Ti3VC2P2 (space group P3m1) was studied in DFT-HSE06, where its N(E) within ~0.4 eV of E_F equals 0.337 states/eV per atom.
ordered ZnPbS0.5Se1.5 (space group P3m1) was studied in DFT-r2SCAN, where its volume per atom equals 28.8 Å³ per atom.
Ti3V3MoCo (space group R-3) was studied in DFT-PBEsol, where its N(E) within ~0.4 eV of E_F equals 1.208 states/eV per atom, its arithmetic mean of the Voigt and Reuss shear moduli equals 23.69 GPa, its Hill-averaged Young's modulus equals 67.98 GPa, its C11 equals 207.3 GPa, its C12 equals 162.8 GPa and its C13 equals 166.2 GPa.
LaAlGeN2O2 (space group P3m1) was studied in DFT-r2SCAN, where its hole conductivity effective mass (directional harmonic mean) equals 1.460 mₑ.
Within DFT-HSE06, monoclinic YHO2 is found to have a calculated lowest direct band-gap energy E_dir of 5.881 eV.
Within DFT-r2SCAN, PbCd4Se5 (space group Imm2) (uniaxially strained by -1.5% along [001]) is found to have an effective mass of electrons of 0.61 mₑ.
ordered Ge6.5Si0.5C (space group Cm) (uniaxially strained by -3% along [001]) was studied in HISS, where its volume per atom equals 18.8 Å³ per atom.
L12 TiPd3 (space group Pm-3m) ((111) in-plane biaxial strain of -3%) was studied in optPBE-vdW, where its volume per atom equals 14.6 Å³ per atom. In experiments on unstrained TiPd3 (Pm-3m), the volume is 13.94 Å³/atom (diffraction).
ordered BiSbSe1.5Te1.5 (space group P2/m) was studied in r²SCAN50, where its calculated lowest direct band-gap energy E_dir equals 1.766 eV.
Within DFT-r2SCAN, LaPdCuZn (space group R3m) ((0001) in-plane biaxial strain of -0.5%) is found to have a volume per atom of 20.0 Å³ per atom.
Within LDA+U, NaPuCO5 (space group P63/mmc) (+3.6% biaxial strain in the (11-20) plane, other dimensions held) is found to have a maximum spin magnetic moment on a single atom of 2.385 μ_B.
Within DFT-HSE06, hexagonal WSi2 (space group P6222) (+0.8% uniaxial strain along [1-100]) is found to have a calculated lowest direct band-gap energy E_dir of 1.117 eV.
Nb3Co4Ge4 (space group Immm) (in the Hf3Co4Ge4 lattice) was studied in DFT-r2SCAN, where its average nearest-neighbour interatomic distance equals 2.473 angstrom and its average distance from the Nb site to its first coordination shell equals 2.792 angstrom.
Mg2RhAl3 (space group R-3m) was studied in DFT-HSE06 (remark: without LO-TO splitting), where its highest optical phonon frequency at Γ equals 467 1/cm.
ordered HgS0.75Te0.25 (space group Pm) was studied in Stillinger-Weber (force field) (remark: without LO-TO splitting), where its highest optical phonon frequency at Γ equals 344 1/cm.
TiIr2Ga (space group I4/mmm) (uniaxially strained by -3% along [001]) was studied in HSE12s, where its calculated E_g equals 0.00 eV.